monoclinic Ga3AlPN3 (Pm, #6), uniaxial strain ε = +0.8% along [100]
functional: HSE
mean atomic volume: 13.1 Å³/atom

Rb2KTlI4 (P2/m), +1.2% uniaxial strain along [100]
functional: PET-MAD-S 1.6 (machine-learned potential)
mean atomic volume: 47.5 Å³/atom

Sr2ZnSi3 (Cm)
functional: GGA-PBEsol
D_calc: 4.150 g/cm³
average distance from each atom to its closest neighbor: 2.660 angstrom
unit-cell parameter a: 10.58 angstrom
unit cell dimension b: 4.285 angstrom
length of lattice vector c: 7.162 angstrom
angle β between the conventional lattice vectors a and c: 126.8 °

tetragonal Ca3ZnAg2 (P4/mmm, #123)
functional: BLYP
mean atomic volume: 26.2 Å³/atom

orthorhombic TaNb2Cr2Mo (Cmmm, #65), (010)-plane biaxial strain: -1.2%
functional: HSE
min. optical phonon freq. at Γ (imag. as negative): 76.32 1/cm

tetragonal YHfGe (P4/nmm, #129)
functional: PET-OMAD-S (machine-learned potential)
min. optical phonon freq. at Γ (imag. as negative): 104.3 1/cm

tetragonal MgZr2In3 (P4/mmm, #123)
functional: r²SCAN
mean atomic volume: 22.1 Å³/atom

Y4Fe4BC3 (I4mm)
functional: GGA-PBEsol
formation enthalpy: -0.37 eV per atom

tetragonal TaAu2 (I4/mmm, #139)
functional: HISS
remark: doubtful: the cell is unstable against strain in DFT
C11: 182.2 GPa
C12: 248.3 GPa
C13: 210.3 GPa
C33: 191.9 GPa
C44: 95.97 GPa

MgCdHg2S4 (Pm)
functional: r²SCAN
D_calc: 5.531 g/cm³
average distance from each atom to its closest neighbor: 2.503 angstrom
unit-cell parameter a: 6.748 angstrom
unit cell dimension b: 4.151 angstrom
length of lattice vector c: 7.140 angstrom
angle β between the conventional lattice vectors a and c: 90.08 °

Ca3BiBrCl2 (P4/mmm)
functional: r²SCAN+D4
calculated band gap: 2.00 eV

rhombohedral Ba4N2FBr (R-3m, #166)
functional: GGA-PBEsol
bulk modulus B0: 48 GPa

AgGaTe2 (P-4m2)
functional: GGA-PBEsol
bulk modulus B0: 49 GPa
expt.: AgGaTe2 (I-42d): bulk modulus = 41.21 GPa (powder)

CoNiHg2 (P4/mmm)
functional: r²SCAN
remark: not the ground state
D_calc: 13.85 g/cm³
average distance from each atom to its closest neighbor: 2.714 angstrom
unit-cell parameter a: 3.061 angstrom
length of lattice vector c: 6.639 angstrom
average distance from the Hg site to its 12 nearest neighbors: 2.839 angstrom

RuNi3Si8 (Pm-3m), +0.8% biaxial strain in the (001) plane
functional: WC
DOS within ~0.4 eV of EF: 0.243 states/eV per atom

cubic CuInC4N4 (P-43m, #215)
functional: MS1
mean atomic volume: 22.3 Å³/atom